Nb4MoSe9S in R3m was studied in r2SCAN+rVV10, where its B0 equals 47 GPa.

Nb4NiP in P4/mcc was studied in DFT-r2SCAN, where its B0 equals 206 GPa.

Measurements on InTe (I4/mcm) find a bulk modulus of 28.7 GPa (high-pressure diffraction). Within r2SCAN+rVV10, InTe (indium(II) telluride) in P6_3/mmc is found to have a B0 of 23 GPa.

La2H5 in I41/amd was studied in DFT-r2SCAN, where its B0 equals 73 GPa.

Ca2Rh4SnGe3 in P-4m2 was studied in DFT-r2SCAN, where its B0 equals 123 GPa.

wurtz-kesterite Li2ZnSnS4 was studied in DFT-r2SCAN, where its B0 equals 42 GPa.

C13H14Br2Ti in C2/c was studied in r2SCAN+rVV10, where its B0 equals 12 GPa.

Ti4AgZn in P4/mmm was studied in DFT-r2SCAN, where its B0 equals 122 GPa.

Within DFT-r2SCAN, Mg8Zn in I4/mmm is found to have a B0 of 42 GPa.

Y3RuGa in Fmmm was studied in DFT-r2SCAN, where its B0 equals 67 GPa.

Within DFT-r2SCAN, YMg5Ni in Cmcm is found to have a B0 of 50 GPa.

Ni2Fe3Ti(PO4)6 in R3 was studied in r2SCAN+U, where its B0 equals 132 GPa.

Fe5Ge2 in C2/m was studied in DFT-r2SCAN, where its B0 equals 144 GPa.

Within DFT-r2SCAN, LaGaOSe2 in Pca2_1 is found to have a B0 of 56 GPa.

Within r2SCAN+U, MnV3(PO4)6 in P1 is found to have a B0 of 66 GPa.

Zr2CrB6 in P6/mmm was studied in DFT-r2SCAN, where its B0 equals 230 GPa.